Q: What does DD-r2SCANH give for LiPbF3 (#160)?
A: The theoretical smallest direct gap is 6.924 eV.

Q: What does PBEsol give for YScCu2O2Te2 (#99) (remark: without LO-TO splitting)?
A: The top optical phonon is 501 cm-1.

Task: estimate the PET-OMat-S (machine-learned potential) result for Mg5AsP7 (Cm) (remark: without LO-TO splitting).
Answer: top optical phonon 477 cm-1

Q: What does EV93 give for KRbLaYTe4 (#10)?
A: The theoretical band gap is 1.82 eV.

Task: estimate the r2SCAN+D3(BJ)-ATM result for Au3SF2 (#71) (+0.8% [100] uniaxial strain).
Answer: volume 16.8 Å³/atom

Task: estimate the LDA result for wolframite-type ScTaO4 (#13) (remark: doubtful: it includes the strain energy of another functional's geometry).
Answer: energy of formation -3.58 eV/atom

Q: What does r2SCAN+SOC give for VHfNbC3 (#164)?
A: The theoretical band gap is 0.00 eV.

Task: estimate the SevenNet-0 (machine-learned potential) result for Zr3VRu4 (#229).
Answer: volume 16.8 Å³/atom

Task: estimate the LDA result for MoIr (#123) (lattice parameters set to VIr values).
Answer: density of states within about 0.2 eV of the Fermi level 0.460 states/eV per atom and mean Fermi velocity 7.856 10⁵ m/s

Task: estimate the PBEsol result for VMo7 (#123).
Answer: lowest optical phonon at the zone centre (negative if imaginary) 153.3 cm⁻¹, resistivity from phonons at 300 K (in the basal plane) 5.991 μΩ cm, resistivity from phonons at 300 K (along c) 6.526 μΩ cm, electron-phonon coupling constant λ 0.330 and electrons' mean free path at 300 K 13.04 nm

Q: What does PET-OMAD-S (machine-learned potential) give for Pb4SnSe2Te3 (#160) (remark: without LO-TO splitting)?
A: The top optical phonon is 141 cm-1.

Task: estimate the r²SCAN result for rock-salt BaO (+0.8% [001] uniaxial strain).
Answer: volume 21.4 Å³/atom

Q: What does r²SCAN give for KBa2BiO5 (#71) (-3% biaxial strain in (010), no Poisson relaxation)?
A: The lowest optical phonon at the zone centre (negative if imaginary) is 41.04 cm⁻¹, the mean electronic relative permittivity is 3.900 and the long-wavelength refractive index (mean over directions) is 1.975.

Task: estimate the PET-OMat-S+D3(BJ) (machine-learned potential) result for K2ZrCl2I4 (#12) (remark: without LO-TO splitting).
Answer: top optical phonon 311 cm-1

Q: What does AM05 give for Zr3HfCN3 (P4mm) (remark: doubtful: it includes the strain energy of another functional's geometry)?
A: The energy of formation is -1.61 eV/atom.

Q: What does SevenNet-l3i5 (machine-learned potential) give for Cs2KOCl (#123)?
A: The bulk modulus is 15 GPa.

Q: What does PBEsol give for Cd4Hg2S3Te2Se (#8)?
A: The volume is 28.4 Å³/atom.

Q: What does PBEsol give for La2Zr2O5Te2 (I4/mmm) (remark: doubtful)?
A: The static permittivity is 20.7.

Task: estimate the GFN1-xTB (tight binding) result for rock-salt VC (#225) (+3.38% shear, axes [110] and [001]) (remark: without LO-TO splitting).
Answer: top optical phonon 434 cm-1

Task: estimate the HISS result for RbSnInBr6 (P312).
Answer: volume 39.5 Å³/atom

Q: What does SevenNet-l3i5 (machine-learned potential) give for Hf3Ru2Ir (#123)?
A: The shear modulus (Hill average) is 27.83 GPa, the Young's modulus (Hill average) is 80.03 GPa, the elastic constant C11 is 236.7 GPa, the elastic constant C12 is 211.1 GPa, the elastic constant C13 is 199.5 GPa and the elastic constant C33 is 234.5 GPa.

Task: estimate the SevenNet-l3i5 (machine-learned potential) result for Ti3Ir2PdAl3 (P-62m) (remark: without LO-TO splitting).
Answer: top optical phonon 324 cm-1

Task: estimate the SG4 result for In5GaP4Sb2 (#21).
Answer: volume 27.0 Å³/atom

Q: What does r²SCAN give for Ga3NP2 (#21) (lattice parameters set to Al3NP2 values)?
A: The theoretical band gap is 0.53 eV.

Task: estimate the HSE06+BSE result for ferruccite (NaBF4) (#63).
Answer: binding energy of the lowest direct exciton 2.391 eV, energy of the lowest bright exciton 8.812 eV and refractive index at 589 nm with excitons 1.352
As measured, it has a refractive index of 1.301 (at 589 nm, least principal value, optical mineralogy).

Q: What does r2SCAN+rVV10 give for Pt2Ni2GeSi (#99)?
A: The density of states within about 0.4 eV of the Fermi level is 0.175 states/eV per atom.

Q: What does SOGGA give for MnCo (Pmma) (at 2 GPa)?
A: The volume is 9.8 Å³/atom.

Task: estimate the HSE06+D3(BJ) result for Zr2SSe2Te (#6) (+2.4% uniaxial deformation along [001], cell otherwise fixed).
Answer: theoretical smallest direct gap 0.471 eV, energy relative to the unstrained cell 4.929 meV/atom and uniaxial stress, positive in tension 2.658 GPa

Q: What does r2SCAN+rVV10 give for Sc2CrAuC (P4/mmm) (at 4 GPa)?
A: The volume is 15.5 Å³/atom.

Q: What does r²SCAN give for Sc2GeSe (#166)?
A: The density is 4.797 g/cm³, the mean distance to the nearest neighbour is 2.730 Å, the lattice constant a is 3.874 Å, the lattice constant c is 19.30 Å and the mean distance from the Se site to its 6 nearest neighbours is 2.808 Å.

Q: What does MS-PBEl give for AlAg2 (#139)?
A: The density of states within about 0.2 eV of the Fermi level is 0.214 states/eV per atom and the mean Fermi velocity is 12.12 10⁵ m/s.

Q: What does PBEsol give for VRuCoSi3 (#160) (biaxially strained by -2% in the (0001) plane)?
A: The lowest optical phonon at the zone centre (negative if imaginary) is 162.9 cm⁻¹.